TiNiSi2 in Pmmm, on the lattice of TiPtSi2
functional: DFT (PBEsol)
mean nearest-neighbour distance: 2.599 Å
⟨d⟩ from the Ni site to its 12 NNs: 2.712 Å

InSbSe2 in R3m
functional: HSEsol
calculated minimum vertical band gap: 0.514 eV

rhombohedral S in R-3, at 8 GPa
functional: HSE06+D3
unit-cell edge length a: 10.05 Å
c: 3.672 Å
density: 2.981 g cm⁻³
mean nearest-neighbour distance: 2.029 Å
minimum first-shell distance around S: 2.029 Å
longest S bond length in the first coordination shell: 2.029 Å
lab value: S (R-3) at ambient pressure: a = 10.818, c = 4.28 Å; S (epsilon rhombohedral (S6 rings), R-3) at ambient pressure: density 2.14 g/cm³

NiPt2Ti3 in P2_1/m
functional: DFT (PBEsol)
d_avg (Ti site to first-shell neighbours): 2.802 Å

BiAsSb2S3Te3 in Pm
functional: r2SCAN+D3(BJ)
⟨d⟩ from the As site to its 6 NNs: 2.790 Å

NiRu4 in Immm
functional: r2SCAN meta-GGA
calculated bandgap: 0.00 eV

CoCuMo in P2_1/m
functional: DFT (PBEsol)
DOS within ~0.2 eV of EF: 0.508 states/eV per atom
isotropic shear modulus μ (Hill approximation): 88.36 GPa
isotropic Young's modulus in the Voigt–Reuss–Hill (VRH) scheme: 236.9 GPa
ν (Hill average): 0.341
polycrystalline longitudinal elastic wave velocity vl: 6.058 km s⁻¹
transverse wave speed cT in a polycrystalline solid: 2.979 km s⁻¹

β-acetonitrile (C2H3N) in Cmc2_1
functional: CHGNet 0.3.0+D3(BJ) (machine-learned potential)
volume per atom: 9.9 Å3/atom
lab value: volume 10.74 Å³/atom (206 K, diffraction)

Pd3Ag2Cu2 in C2/m
functional: r2SCAN meta-GGA
bulk elastic modulus: 150 GPa

TiReS4 in R3m
functional: rev-vdW-DF2
density: 5.599 g cm⁻³
mean nearest-neighbour distance: 2.414 Å
unit-cell edge length a: 3.284 Å
c: 34.51 Å
⟨d⟩ from the Ti site to its 6 NNs: 2.425 Å

Mg6SnSiNF in F-43m
functional: vdW-DF3-opt1
E_form: -0.76 eV/atom

PtRuSc2 in Fm-3m
functional: rSCAN
DOS within ~0.2 eV of EF: 0.267 states/eV per atom
avg. Fermi velocity vF: 5.550 10⁵ m/s

NiZn2Ag3Na3O6 in P31m
functional: revTPSS
total magnetic moment per atom: 0.19 μ_B/atom

Al4Co2Sc3 in P-6, AFM, alternating (0001) planes
functional: optB86b-vdW
total magnetic moment per atom: 0.06 μ_B/atom

Co2Zr3Sc2 in C2/m, P = 1.5 GPa
functional: PET-OMat-S (machine-learned potential)
volume per atom: 19.3 Å3/atom

Mg2PAs3 in Cmc2_1
functional: r2SCAN meta-GGA
bulk elastic modulus: 56 GPa